DFT results

[HSE06@PBE] orthorhombic calcium chloride [Pnnm], +2.4% (010) biaxial strain: theoretical VBM–CBM gap = 6.81 eV [expt.: unstrained CaCl2 (Pnnm): band gap 10.5 eV (single crystal, XPS and quantum yield)]
[r²SCAN+D3(BJ)] In₄Ga₂As₃Sb₃ [Amm2], P = 6 GPa: density of states within about 0.4 eV of the Fermi energy = 0.275 states/eV per atom
[GGA-PBEsol] NaBa4Sb3O [I4/mcm]: volume = 34.2 A^3/atom
[GGA-PBEsol] wurtzite silicon carbide, -2.25% [112̄0] uniaxial strain, lateral dimensions fixed (remark: without LO-TO splitting): ω_max(Γ) = 840 cm-1 [expt.: unstrained SiC (3-layer polytype, F-43m): highest zone-centre phonon 795 cm⁻¹ (Raman)]
[GGA-PBE] CsAgO [Cmcm]: volume = 32.1 A^3/atom [expt.: CsAgO (I4/m): volume 27.01 Å³/atom (diffraction)]
[GGA-PBEsol] Fe₄RhCo₃ [P4/mmm], P = 3 GPa: magnetic moment = 2.17 Bohr magnetons per atom
[r²SCAN+D3(BJ)] Sn₅ZnO₆ [Pmm2] (remark: doubtful: the gap is so narrow that the bands may be inverted): conduction-band effective mass = 0.41 m0
[PBEsol+U] CaCo₂S₄ [Fd3̄m]: mh* (harmonic average over directions) = 2.336 m0